Simulation summary

Crystal & Symmetry & System & Method & Remark & Result & measured \\
\hline
Cu2MnAlO5 & P63/mmc, #194 & - & PBE+U & - & calculated gap between filled and empty bands at the mesh's k-points, which can be wider than the band gap (0 if under 0.1 eV) 0.00 eV & - \\
Bi4SSe3Te2 & - & 2D sheet & PBE0@PBE & - & ionization potential 6.35 eV & - \\
MoSn2 & P6222, #180 & - & GGA-PBEsol & - & density 9.649 g/cm³; mean distance to the nearest neighbour 2.881 Å; lattice constant a 5.178 Å; lattice constant c 7.412 Å; mean distance from the Sn site to its 10 nearest neighbours 2.950 Å & - \\
Pb3SeTe2 & P-6m2, #187 & - & GGA-PBEsol & - & bulk modulus 46 GPa & - \\
MoReTe4 & P-6m2, #187 & - & vdW-DF & - & density of states within about 0.2 eV of the Fermi level 0.633 states/eV per atom & - \\
Ba2LaTaO6 & R-3, #148 & +3% biaxial strain in the (0001) plane & PET-OMAD-S (machine-learned potential) & - & energy relative to the unstrained cell 19.24 meV/atom; mean in-plane stress, positive in tension 6.160 GPa & - \\
W4GaS8 & F-43m, #216 & - & r²SCAN & doubtful: the average over energy may be far from the value at the Fermi level itself, and can even change the other way & density of states within about 0.4 eV of the Fermi level 0.375 states/eV per atom & - \\
HfSnO4 & Cmmm, #65 & +4.5% shear strain between [010] and [001] & GGA-PBEsol & without LO-TO splitting & highest zone-center phonon 762 cm-1 & - \\
wurtzite magnesium telluride & P63mc, #186 & - & MACE-MPA-0+D3(BJ) (machine-learned potential) & - & volume 33.0 Å³/atom & volume = 32.42 Å³/atom (diffraction) \\
B5NP2As2 & R3m, #160 & - & PET-OMAD-S (machine-learned potential) & - & bulk modulus 163 GPa & - \\
NiTi2S2Se2 & C2/m, #12 & - & SevenNet-0 (machine-learned potential) & - & formation energy -1.07 eV/atom & - \\
wurtzite aluminum antimonide & P63mc, #186 & - & MS2 & - & volume 29.4 Å³/atom & AlSb (F-43m): volume = 28.86 Å³/atom (diffraction) \\
LaGaO3 & Pm-3m & - & GGA-PBE & - & lattice constant a 3.916 Å; density 7.095 g/cm³; mean distance to the nearest neighbour 2.120 Å; shortest distance from Ga to another atom 1.958 Å & LaGaO3 (perovskite, Pnma): density = 7.208 g/cm³ (from unit-cell volume) \\
Ti6CN5 & P2/m & - & GFN1-xTB (tight binding) & - & bulk modulus 241 GPa & - \\
InAuO & Pma2, #28 & - & PBE+U & - & calculated band gap 0.00 eV & - \\
Cr2VTe4 & C2/m, #12 & -3% biaxial strain in the (001) plane & GGA-PBEsol & - & density of states within about 0.2 eV of the Fermi level 0.560 states/eV per atom; spin polarisation near the Fermi level 35.61 %; largest spin moment on one atom 2.839 μB; energy relative to the unstrained cell 16.68 meV/atom; mean in-plane stress, positive in tension -4.244 GPa & - \\
alpha-quartz silica & P3221, #154 & - & r²SCAN & - & energy relative to the P6422 structure -8.24 meV/atom & - \\
Hf3ZrO8 & Cmmm, #65 & - & PBE0@PBE & - & calculated band gap 6.13 eV & - \\
PbSnO3 & P4mm & - & HSEsol & - & calculated smallest direct gap 3.526 eV & PbSnO3 (Fd-3m): band gap = 2.8 eV (powder, UV-vis diffuse reflectance) \\
Pb2ZrHfO6 & P4/mmm & on the lattice of Pb2ZrTiO6 & B3LYP & - & calculated smallest direct gap 3.995 eV & - \\
anatase (titanium dioxide) & - & +2% biaxial strain in the (001) plane & GGA-PBE & - & volume 11.8 Å³/atom & unstrained TiO2 (I41/amd): volume = 11.36 Å³/atom (diffraction) \\
InGaAl2N4 & P-6m2 & at 8 GPa & r²SCAN & - & volume 11.1 Å³/atom & - \\
PbSiC2 & P3m1 & P3m1 order with 38% unlike pairs & PET-OMat-S (machine-learned potential) & - & energy relative to the P63mc order 9.810 meV/atom & - \\
Co3Ni3Sn4S4 & Cm, #8 & +1.6% biaxial strain in the (001) plane, other dimensions held & DFT-LDA & - & calculated band gap 0.00 eV & - \\